HSE06+D3 gives rock-salt niobium carbide (space group Fm-3m, No. 225) (remark: the same as its TO mode, since it is a metal in this method) a zone-centre longitudinal optic mode frequency of 580 1/cm.

As measured, Tl2Te (C2/c) has a volume of 32.68 Å³/atom (293 K, diffraction). PBE gives monoclinic Tl2Te (thallium(I) telluride) (space group C2/c, No. 15) a V/N of 36 Å³ per atom.